DFT (r2SCAN) gives WGeSi (I4mm) a resistivity times mean free path, ρλ (along c) of 46.13 10⁻¹⁶ Ω m².

DFT-PBEsol predicts that ScGaAl2N4 (P-42m) (under biaxial strain of +2.4% in the (001) plane) has a lowest optical phonon at the zone centre (negative if imaginary) of 201.6 cm⁻¹.

DFT-PBEsol predicts that rock-salt scandium nitride (Fm-3m) (under biaxial strain of +1.5% in the (001) plane) (remark: without LO-TO splitting) has a highest zone-center phonon frequency of 333 cm-1. As measured, ScN (Fm-3m) has a highest zone-centre phonon of 340.7 cm⁻¹ (film, spectroscopic ellipsometry).

PET-OMAD-S (machine-learned potential) gives Li7Zn (P-6m2) a transverse speed of sound in a polycrystal of 2.723 km/s and an elastic Debye temperature of 346.3 K.

DFT-PBEsol predicts that Al2BP3 (P3m1) (remark: without LO-TO splitting) has a highest zone-center phonon frequency of 704 cm-1.

DFT (r2SCAN) gives zinc oxide (ZnO) a calculated smallest direct gap of 1.266 eV. Measurements on it find a band gap of 3.37 eV (300 K).

DFT (r2SCAN) gives AgCuAl3 (P3m1) (remark: without LO-TO splitting) a highest zone-center phonon frequency of 340 cm-1.

PET-OMat-S+D3(BJ) (machine-learned potential) gives wurtzite boron phosphide (P = 1.5 GPa) a volume of 11.3 Å³/atom. Experiment gives BP (F-43m) at ambient pressure a volume of 11.77 Å³/atom (diffraction).

DFT-PBEsol gives Cd2SSe (P-4m2) an elastic Debye temperature of 197.7 K.

DFT-PBEsol predicts that Ti2VC3 (I4/mmm) has an elastic constant C33 of 609.2 GPa, an elastic constant C44 of 187.5 GPa, a Poisson's ratio (Hill average) of 0.212, a longitudinal speed of sound in a polycrystal of 10.21 km/s, a transverse speed of sound in a polycrystal of 6.173 km/s and an elastic Debye temperature of 959.7 K.

HSE06@PBE predicts that SrGaGeH (P3m1) (+0.5% biaxial strain in the (0001) plane) (remark: doubtful: the step to a band edge, which was taken from another method's bands, may not hold here) has a calculated band gap of 0.97 eV.

DFT-PBEsol predicts that WC-type niobium nitride (P-6m2) (uniaxial strain ∥ [11-20]: +2%, transverse dimensions constant) has a density of states within about 0.2 eV of the Fermi level of 0.118 states/eV per atom, a Drude plasma energy (mean over directions) of 1.698 eV, a resistivity times mean free path, ρλ (mean over directions) of 58.05 10⁻¹⁶ Ω m², an energy relative to the unstrained cell of 7.831 meV/atom and a uniaxial stress, positive in tension of 11.40 GPa. When NbN (Fm-3m) is measured, the plasma energy is 7.17 eV (film, 295 K, Drude-Lorentz fit to published optical spectra).

revTPSS predicts that Nb4Fe4SbAs3 (P-43m) has a calculated band gap of 0.53 eV.

GW (G0W0@PBE) gives hexagonal lanthanum oxide a calculated smallest direct gap of 5.503 eV. Experimentally, La2O3 (C-form, Ia-3) has an optical gap of 5.6 eV (film, onset of strong absorption, UV absorption edge).

DFT-PBEsol gives L21 ScNi2Sn a bulk modulus of 144 GPa.

DFT (r2SCAN) gives K2PdBr4 (P4/mmm) (on the lattice of K2PdCl4) a mean distance to the nearest neighbour of 2.665 Å and a mean distance from the Br site to its first shell of neighbours of 2.441 Å.